Simulation summary

Compound & Symmetry & System & measured & Method & Remark & Result \\
\hline
SnNb & P6$_3$mc & - & - & DFT-PBEsol & - & volume per atom 25 Å^3/atom \\
Sr2InNbO6 & Fm-3m & - & - & DFT-r2SCAN & doubtful & electron band mass 2.63 m0 \\
ω-Ta & P6/mmm & - & Ta (Im-3m): Poisson's ratio = 0.35 (annealed) & PET-OMat-S (machine-learned potential) & - & elastic stiffness constant C$_{44}$ 4.67 GPa; isotropic Poisson ratio (VRH) 0.404 \\
Si$_5$CGe$_4$ & Imm2 & - & - & GFN1-xTB (tight binding) & - & volume per atom 20 Å^3/atom \\
strontium chloride & Pnnm & - & SrCl2 (Fm-3m): volume = 28.30 Å³/atom (diffraction) & MS2 & - & volume per atom 34 Å^3/atom \\
MgLa$_4$OS$_6$ & P6$_3$mc & uniaxial [0001] strain of +3%, laterally clamped & - & DFT-PBE & - & avg. NN distance r$_{NN}$ 2.574 angstrom; shortest S–X distance (X in the first shell) 2.575 angstrom; largest S–ligand distance in the first coordination shell 3.045 angstrom \\
MoSTe & P$\bar{3}$m1 & - & - & SevenNet-0+D3(BJ) (machine-learned potential) & - & volume per atom 20 Å^3/atom \\
perovskite yttrium scandate & - & (001) biaxial strain, ε = +4.5% & - & DFT-PBE & - & directionally averaged hole effective mass (harmonic mean) 1.154 m0; E$_{strain}$ 41.23 meV atom⁻¹; mean in-plane stress σ$_∥$ (positive = tensile) 11.20 GPa \\
K$_3$Cl$_2$Br & Immm & - & - & DFT-PBE & - & volume per atom 34 Å^3/atom \\
manganese disulfide & Pa$\bar{3}$ & - & - & SevenNet-0 (machine-learned potential) & - & volume per atom 14 Å^3/atom \\
MgB$_2$TiO$_6$ & R$\bar{3}$ & - & - & DFT (LDA) & doubtful & electron band mass 3.58 m0 \\
Zn$_2$Be$_2$STe$_3$ & Cm & - & - & PET-OMAD-S (machine-learned potential) & - & volume per atom 23 Å^3/atom \\
VWO$_4$ & Cmmm & without spin polarization & - & DFT-r2SCAN & - & D(E) averaged from about 0.4 eV below to about 0.4 eV above E$_F$ 0.609 states/eV per atom \\
manganese metasilicate & R$\bar{3}$ & - & - & DFT-PBEsol & - & lowest optical-branch frequency at the BZ center (negative for an imaginary mode) 173.2 cm-1 \\
Ag3CuAl8 & C222 & -1.6% biaxial strain in the (001) plane & - & DFT-PBE & - & mean in-plane stress σ$_∥$ (positive = tensile) -2.628 GPa \\
Ca$_3$SbVO$_7$ & I4mm & - & - & PET-OMat-S (machine-learned potential) & - & volume per atom 13 Å^3/atom \\
Pt$_3$Fe & P4/mmm & at a pressure of 4.5 GPa & Pt3Fe (Cu3Au type, Pm-3m) at ambient pressure: ordered moment = 3.3 μB (for Fe, atomically ordered, neutron diffraction) & PW91 & - & D(E) averaged from about 0.4 eV below to about 0.4 eV above E$_F$ 0.983 states/eV per atom; largest local magnetic moment (spin contribution) 3.131 μ_B \\
AlScGaInO$_6$ & Cm & (001) biaxial strain, ε = +1.5% & - & DFT-PBEsol & - & electron band mass 0.32 m0 \\
Mg$_3$CdS$_2$Se$_2$ & P3m1 & at a pressure of 8 GPa & - & DFT-PBE & - & calculated minimum vertical band gap 1.966 eV \\
GeBi2Te4 & - & sheet, +1.6% biaxial strain in its plane & - & DFT-r2SCAN & without LO-TO splitting & highest-frequency Γ mode without LO–TO splitting 171 cm-1 \\
VNbC & P3m1 & - & - & PET-OMat-S (machine-learned potential) & - & ΔE$_f$ -0.4 eV/atom \\
TaHfC & P3m1 & - & - & DFT-r2SCAN & doubtful: the cell is unstable against strain in DFT & elastic stiffness constant C$_{11}$ 420.7 GPa; elastic stiffness constant C$_{12}$ 100.8 GPa; elastic stiffness constant C$_{13}$ 96.24 GPa; elastic stiffness constant C$_{33}$ 426.2 GPa; elastic stiffness constant C$_{44}$ -16.16 GPa \\
SnMoSe4 & P-6m2 & - & - & PBE+D3(BJ) & - & volume per atom 22 Å^3/atom \\
Ga3PBiSb & Imm2 & - & - & DFT-PBE & - & ΔE$_f$ -0.1 eV/atom \\
InScNP & P3m1 & +2.25% biaxial strain in the (0001) plane & - & WC & - & E$_{strain}$ 10.16 meV atom⁻¹; mean in-plane stress σ$_∥$ (positive = tensile) 3.719 GPa \\
InZn$_2$Zr & P4/mmm & - & - & DFT-PBE & - & elastic stiffness constant C$_{13}$ 59.04 GPa; elastic stiffness constant C$_{33}$ 139.5 GPa; elastic stiffness constant C$_{44}$ 62.05 GPa; isotropic Poisson ratio (VRH) 0.242; longitudinal sound speed in the polycrystalline material 4.692 km s⁻¹; polycrystalline transverse sound velocity 2.737 km s⁻¹ \\
Ag5CuSn2 & Pmm2 & -2% biaxial strain in the (100) plane & - & PET-OMAD-S (machine-learned potential) & - & volume per atom 17 Å^3/atom \\
Pt$_2$FeMn & I$\bar{4}$m2 & - & - & DFT-r2SCAN & not the ground state; doubtful: it includes the strain energy of another functional's geometry & ΔE$_f$ -0.4 eV/atom \\
AlGaAsSb & P3m1 & - & - & PET-MAD-S 1.6 (machine-learned potential) & - & K$_0$ 56 GPa \\
Cs2YAgF6 & Fm-3m & +4.5% biaxial strain in the (110) plane & - & DFT-PBE & - & relative permittivity ε$_r$ (electronic contribution, averaged over directions) 2.396; mean long-wavelength refractive index 1.548 \\
GaB3N2P2 & P3m1 & - & - & DFT (LDA) & doubtful: it includes the strain energy of another functional's geometry & ΔE$_f$ 0.0 eV/atom \\
PdCoFe$_2$ & P4/mmm & - & - & EAM (force field) & - & elastic stiffness constant C$_{44}$ 83.02 GPa; isotropic Poisson ratio (VRH) 0.357; longitudinal sound speed in the polycrystalline material 4.933 km s⁻¹; polycrystalline transverse sound velocity 2.328 km s⁻¹; Debye temperature derived from elastic moduli 336.1 K \\